zincblende CdTe [#216], (001) biaxial strain, ε = -1% by Stillinger-Weber (force field) (remark: without LO-TO splitting) => highest phonon wavenumber at q = 0 (without LO–TO splitting) 172 cm-1; vs observed: unstrained CdTe (F-43m): highest zone-centre phonon 141 cm⁻¹ (Raman scattering)